{"compound": "BeCu2PbSe4", "space_group": "No. 121", "method": "DFT (r2SCAN)", "mass density [g/cm³]": 6.145, "mean nearest-neighbor separation [angstrom]": 2.348, "a-axis length [angstrom]": 5.671, "lattice constant c [angstrom]": 11.08, "avg. NN distance at the Pb site (4 neighbors) [angstrom]": 2.750}
{"compound": "Mn3NiN", "space_group": "P-4m2", "method": "DFT (r2SCAN)", "formation energy from the elements [eV per atom]": -0.38}
{"compound": "BeHgSi2P4", "space_group": "No. 82", "method": "DFT (PBEsol)", "remark": "without LO-TO splitting", "highest optical phonon frequency at Γ [cm⁻¹]": 532}
{"compound": "Ga4As3Bi", "space_group": "No. 215", "method": "DFT (PBEsol)", "V/N [Å³/atom]": 24.8}
{"compound": "RuCo2Ni2", "space_group": "No. 166", "system": "under biaxial strain of +1.6% in the (0001) plane", "method": "DFT (PBEsol)", "lowest zone-center optical phonon frequency (negative if imaginary) [cm⁻¹]": 88.10}
{"compound": "Mo3Se2Te4", "space_group": "P3m1", "method": "r2SCAN+rVV10", "V/N [Å³/atom]": 24.6}
{"compound": "Ga2SbB2P5", "space_group": "No. 8", "method": "DFT (r2SCAN)", "V/N [Å³/atom]": 19.4}
{"compound": "Zn4BiTeSBr", "space_group": "No. 119", "method": "MACE-MPA-0 (machine-learned potential)", "V/N [Å³/atom]": 23.8}
{"compound": "CsKH4N2", "space_group": "No. 6", "method": "DFT (PBEsol)", "lowest zone-center optical phonon frequency (negative if imaginary) [cm⁻¹]": -59.93, "average high-frequency dielectric constant": 2.851, "zero-frequency electronic refractive index (directional average)": 1.688}
{"compound": "AgAl3As2Te2", "space_group": "No. 115", "system": "under biaxial strain of -1.6% in the (100) plane", "method": "DFT (PBEsol)", "V/N [Å³/atom]": 25.7}
{"compound": "ZrVC", "space_group": "No. 122", "method": "optB88-vdW", "remark": "doubtful: it includes the strain energy of another functional's geometry", "formation energy from the elements [eV per atom]": -0.49}
{"compound": "MgAl2SnAs4", "space_group": "I-42m", "method": "hybrid DFT (HSE06)", "mass density [g/cm³]": 4.104, "mean nearest-neighbor separation [angstrom]": 2.508, "a-axis length [angstrom]": 5.858, "lattice constant c [angstrom]": 11.71, "average distance between Al and its 4 nearest neighbours [angstrom]": 2.479}
{"compound": "YSi", "space_group": "P21/m", "method": "hybrid DFT (HSE06)", "V/N [Å³/atom]": 21.5}
{"compound": "Cu4MnSe4", "space_group": "No. 121", "system": "P = 8 GPa", "method": "PBEsol+DMFT", "largest long-lived d-shell local moment in the paramagnetic state [Bohr magnetons]": 3.576, "instantaneous d-shell moment (maximum over sites) [Bohr magnetons]": 3.756}
{"compound": "Ba2ScSbO6", "space_group": "No. 225", "system": "in the unit cell of Ba2GaSbO6", "method": "hybrid DFT (HSE06)", "calculated direct band gap [eV]": 6.100, "measured": "unstrained Ba2ScSbO6 (Fm-3m): band gap 4.2 eV (powder, diffuse reflectance)"}
{"compound": "TaNiIr2", "space_group": "No. 119", "method": "hybrid DFT (HSE06)", "V/N [Å³/atom]": 14.0}